Computed values

We ran DFT-r2SCAN on AgAuHfMgO₄ [#51] and found that its energy of formation is -2.20 eV per atom.

We ran r2SCAN+rVV10 on ordered In₀.₇₅Ga₀.₂₅Sb [#215] and found that its energy of formation is -0.19 eV per atom.

We ran DFT-r2SCAN on La2Y5Hf6N15 [Cm] and found that its energy of formation is -1.90 eV per atom.

When Hf₂RbS₆Sb [#12] is calculated with DFT-r2SCAN, the energy of formation is -1.45 eV per atom.

We ran DFT-r2SCAN on the Y-Cu-Al compound YCu₃Al₂ [#65] and found that its energy of formation is -0.45 eV per atom.

We ran DFT-r2SCAN on Ta₃V₃Ni₁₆Si₇ (tantalum vanadium nickel silicide) [#42] and found that its energy of formation is -0.57 eV per atom.

We ran DFT-r2SCAN on Fe2Ni3Al [P4/mmm] and found that its energy of formation is -0.25 eV per atom.

We ran DFT-r2SCAN on O₁₁S₂V₂ [#14] and found that its energy of formation is -1.86 eV per atom.

When GaS₆Sb₃ [#11] is calculated with r2SCAN+rVV10, the energy of formation is -0.39 eV per atom.

We ran DFT-r2SCAN on Pt2GeSi [Pmn21] and found that its energy of formation is -0.58 eV per atom.

We ran r2SCAN+rVV10 on Ga₂S₃ (gallium sulfide) [#166] and found that its energy of formation is -0.67 eV per atom. Experimentally, Ga2S3 (Cc) has a formation enthalpy of -516 kJ/mol (298 K, thermochemical tables).

We ran DFT-r2SCAN on Al₃Gd₂N₂O₁₀Si₂Y [#88] and found that its energy of formation is -3.10 eV per atom.

We ran DFT-r2SCAN on Na2Pd3Pt3GeSi3 [Cm] and found that its energy of formation is -0.65 eV per atom.

When Pb₂NiF₆ (lead nickel fluoride) [#138] is calculated with r2SCAN+U+rVV10, the energy of formation is -2.50 eV per atom.

We ran DFT-HSE06 on VO (vanadium oxide) [#59] and found that its energy of formation is -2.48 eV per atom. Measurements on VO (face-centred cubic, Fm-3m) find a formation enthalpy of -431.8 kJ/mol (298 K).

We ran r2SCAN+rVV10 on ε-Bi₂O₃ and found that its energy of formation is -1.33 eV per atom. Experimentally, Bi2O3 (monoclinic, P21/c) has a formation enthalpy of -574 kJ/mol (298 K).

We ran r2SCAN+U on Li16Ni4SiO4(PO4)7 [P1] and found that its energy of formation is -2.42 eV per atom.

When hawleyite (CdS) is calculated with DFT-r2SCAN, the energy of formation is -0.81 eV per atom. When CdS (F-43m) is measured, the formation enthalpy is -148 kJ/mol, or -0.765 eV per atom (give or take 0.022, at 298 K, by oxide melt solution calorimetry).

When TbFe4P12 [Im-3] is calculated with DFT-r2SCAN, the energy of formation is -0.54 eV per atom.

When the Y-Pd-Sn compound Y₃PdSn₃ [#12] is calculated with DFT-r2SCAN, the energy of formation is -0.90 eV per atom.

We ran r2SCAN+rVV10 on ordered Ga₀.₅Al₀.₅Te [#8] (nonmagnetic calculation) and found that its energy of formation is -0.43 eV per atom.

We ran DFT-HSE06 on Mg₂O₄Si [#74] and found that its energy of formation is -2.88 eV per atom. Experimentally, Mg2O4Si (olivine, Pnma) has a formation enthalpy of -508.2 kcal/mol (298 K).

We ran DFT-r2SCAN on MgP₂Si₇ [#119] and found that its energy of formation is -0.16 eV per atom.

We ran r2SCAN+D4 on BrNbO₂ [#62] and found that its energy of formation is -2.36 eV per atom.

We ran r2SCAN+U+rVV10 on CuReO₄ (copper rhenium oxide) [#14] and found that its energy of formation is -1.47 eV per atom.

When CaTbGe₃ (calcium terbium germanide) [#11] is calculated with DFT-r2SCAN, the energy of formation is -0.69 eV per atom.

We ran DFT-r2SCAN on inverse Heusler CoMn₂Si [#216] and found that its energy of formation is -0.31 eV per atom.

When Hf₂Te₁₁ (hafnium telluride) [#12] is calculated with r2SCAN+D4, the energy of formation is -0.44 eV per atom.

When HfInB (hafnium indium boride) [#187] is calculated with DFT-r2SCAN, the energy of formation is -0.61 eV per atom.

When Ba₅BiF₂₁Mo₄O₈ [#1] is calculated with DFT-r2SCAN, the energy of formation is -3.15 eV per atom.

When LuGe₂ (lutetium germanide) [#63] is calculated with DFT-r2SCAN, the energy of formation is -0.59 eV per atom.

When SnGeF8 [C2/m] is calculated with r2SCAN+rVV10, the energy of formation is -2.61 eV per atom.